Simulation summary

Q: What does DFT-PBEsol give for neutral Ga on the Si site (GaSi) in Ta5Ga2Si [Fmmm, No. 69] (relative to the pure elements, supercell of 32 atoms) (remark: doubtful: it relaxed to a cell whose proportions differ from the given one's by over 8%)?
A: The ΔEf is 1.0 eV.

Task: estimate the GAM result for Al at the Cu position (AlCu) in CuCNS [P63mc, No. 186] (1 of 18 replaced) (remark: doubtful: it includes the strain energy of another functional's geometry).
Answer: ΔE_sub 3.7 eV

Task: estimate the HSEsol result for a (001) film of ZrMnGe (around 14 Å in thickness, indices relative to the ordered structure's axes, outermost Zr exchanged for Ta).
Answer: calculated VBM–CBM gap 0.0 eV

Task: estimate the DFT-PBEsol result for Fe at the Ir position (FeIr) in LaIrNi2 [R3m, No. 160] (1 of 8 replaced).
Answer: D(E) averaged from about 0.4 eV below to about 0.4 eV above EF 0.880 states/eV per atom, spin polarization near EF -3.69 %, net μ_spin per cell 2.525 μ_B and maximum atom-resolved spin moment 2.177 μ_B

Q: What does HSE06+D3 give for a sheet of CaMgP2Se6 [R3, No. 146] (4-layer slab)?
A: The calculated direct band gap is 3.157 eV.

Task: estimate the DFT-HSE06 result for the (010) surface of WP2 [C2/m] (9.4 Å film).
Answer: D(E) averaged from about 0.2 eV below to about 0.2 eV above EF 0.203 states/eV per atom

Task: estimate the DFT-r2SCAN result for In6Ga12As3Bi2Sb13 [P3] (far pair).
Answer: minimum distance between the two bismuth atoms 8.399 Å

Task: estimate the MACE-MPA-0 (machine-learned potential) result for Zr2Ta3Fe [R-3m, No. 166].
Answer: B0 142 GPa

Task: estimate the DFT-PBEsol result for the (11-20) GdTlSe2 surface [R-3m, No. 166] (4.1 Å thin film).
Answer: ionization potential (IP) 5.2 eV

Q: What does optB88-vdW give for Rb2GeClBr3 [Immm, No. 71]?
A: The volume per atom is 35 Å³/atom.

Task: estimate the DFT-PBEsol result for the (101) V3Mn2Fe surface [P4/mmm, No. 123] (10.8 Å thin film).
Answer: D(E) averaged from about 0.2 eV below to about 0.2 eV above EF 0.734 states/eV per atom and maximum atom-resolved spin moment 0.000 μ_B

Task: estimate the MACE-MPA-0 (machine-learned potential) result for a neutral N monovacancy (VN) (next to 3 Ga and 1 Y) in YGa6AlN8 [P-42m, No. 111] (relative to the pure elements, supercell of 32 atoms).
Answer: ΔEf 2.2 eV

Q: What does DFT-PBEsol give for As at the O position (AsO) (site 2 of 3) in Y4S3O4 [Amm2, No. 38] (1 of 12 replaced) (remark: doubtful)?
A: The ΔE_sub is 8.3 eV.

Q: What does DFT-r2SCAN give for Co3Ni2Al5 [P4/mmm, No. 123]?
A: The length of lattice vector a is 2.819 Å, the c-axis lattice parameter is 14.41 Å, the density is 6.222 g cm⁻³, the nearest-neighbor distance averaged over all atoms is 2.455 Å and the shortest interatomic distance d_min is 2.444 Å.

Q: What does DFT-r2SCAN give for Mn3WO6 [R-3, No. 148] (remark: not the ground state)?
A: The length of lattice vector a is 8.850 Å and the c-axis lattice parameter is 10.42 Å.
Experiment gives it a = 8.893, c = 10.478 Å (diffraction).

Task: estimate the r2SCAN+D3(BJ) result for a neutral Ga monovacancy (VGa) (site 2 of 3) in Sc2RhGa8 [Cmmm, No. 65] (relative to the pure elements, supercell of 33 atoms).
Answer: ΔEf 1.2 eV